First-principles data

Y4HfN5 (I4); r2SCAN, with independent particles; film k at 365 nm 0.93; refractive index n of the film at 365 nm 2.66
Ni2PtGa (P4/mmm), (221) surface; DFT-r2SCAN; electron work function 4.67 eV
NaSb3O4Cl2 (Amm2); AMSET without the carriers' screening of phonons (r2SCAN's bands fitted to HSE06's, with spin-orbit coupling); AMSET-calculated electron mobility μ_e at 600 K 6 cm²/Vs; AMSET power factor at 600 K and optimal electron doping 3.0 μW/(cm K²); Seebeck coefficient calculated with AMSET at 600 K and an electron concentration of 10¹⁹ cm⁻³ -341 μV/K; zT_max (n-type, 600 K, assumed κ_lat) 0.14; AMSET electron mobility along the second-best axis at 600 K 8 cm²/Vs; intrinsic electron–polar-phonon scattering rate at 600 K 431.8 per ps
Bi3InSe6 (R3m); HSE06+D3; calculated min. direct gap 0.77 eV; density ρ 7.63 g/cm³; ΔE vs. competing phases 2 meV/atom
Ag3Al4 (R-3m), wavelength: 1064, thickness: 10; r2SCAN, from the optical spectrum; ω_p,intra 7.31 eV
BaTi4Se8 (R-3m); r2SCAN+rVV10, from the Fermi surface; ⟨ħω_p⟩ 1.73 eV
SmPdZn (P-62m); r2SCAN, from the optical spectrum; ω_p,intra 3.75 eV
CaZnAl3 (I4mm); the RPA on formation and cohesion (on r2SCAN's orbitals); E_f (RPA) -0.27 eV/atom; RPA atomization energy per atom 2.74 eV/atom
Sn3Sb4 (R-3m), spin-orbit: if heavy; Eliashberg theory (on r2SCAN's linear response, with PBEsol's spin-orbit correction); ξ_clean (r²SCAN, incl. spin-orbit coupling correction, if any) 440 nm; relative width of the superconducting gap distribution on the Fermi surface in r2SCAN, with any spin-orbit coupling correction 38 %; λ⟨ω²⟩ (r2SCAN, with any SOC correction) 59 meV²
Ca2PdO4 (I4/mmm); r2SCAN+DMFT at 600 K with no U on the anions, paramagnetic, from the conductivity under 0.5 eV; plasma energy from the DMFT conductivity integrated up to 0.5 eV 2.19 eV
Mn3Co4Ga (P4/mmm); DFT-r2SCAN; net magnetization 1.51 μ_B/atom
Cu2InS3 (Fdd2); Boltzmann equation in r2SCAN+rVV10; ratio of coherence conductivity κ_c to total lattice thermal conductivity κ_L at room temperature (BTE with the r2SCAN functional) 2.79 %; mean ratio of phonon line width to phonon frequency at room temperature (DFT-BTE, r2SCAN) 1.11 %
AgSe2 (Pnnm); DFT-r2SCAN; net magnetization 0.00 μ_B/atom
Zn2Sn2Sb3P (C2); DFT-r2SCAN; phononic thermal conductivity κ_ph parallel to the crystallographic a axis at room temperature from the BTE at the r2SCAN level 9.98 W/m·K; r2SCAN lattice thermal conductivity κ_L in the b direction at room temperature from the phonon Boltzmann equation 10.76 W/m·K; κ_L,c(300 K) from DFT (r2SCAN) + phonon BTE 10.40 W/m·K; phonon MFP at 50% of cumulative κ_L at room temperature from the Boltzmann transport equation with r2SCAN 176.0 nm; isotope-pure κ_ph at room temperature, averaged over directions (BTE, r2SCAN) 10.71 W/m·K; fractional four-phonon contribution to the inverse lifetime of heat-carrying phonons at room temperature from Boltzmann transport theory at the r2SCAN level 12.0 %
ordered CdSe0.2S0.8 (Cmc2_1); DFT-r2SCAN; net magnetization 0.00 μ_B/atom
Pd7Au4Cd (P-1); DFT-r2SCAN; shear modulus 47 GPa; elastic modulus (E) 128 GPa
Tm3Cu4Ge4 (Immm); DFT-r2SCAN; shear modulus 77 GPa; elastic modulus (E) 188 GPa
NaInTe2 (I-42d); DFT-r2SCAN; optical dielectric constant 5.73
CaIr2P2 (P3_221); DFT-r2SCAN; cell volume per atom 17.8 Å³/atom; vs experimental value: volume 17.74 Å³/atom (diffraction)
Ba2ZnGe2O7 (P-42_1m); DFT-r2SCAN; cell volume per atom 16.2 Å³/atom
Ba4In2O (I4_1/amd); DFT-r2SCAN; K_0 32 GPa
BaU2O7 (I41/amd); DFT-r2SCAN; shear modulus 41 GPa; elastic modulus (E) 106 GPa
SrGa2Ge2O8 (P21/c); DFT-HSE06; calculated bandgap energy 5.16 eV
(001)-oriented α-tungsten monoboride surface; DFT-PBEsol; electron work function 4.71 eV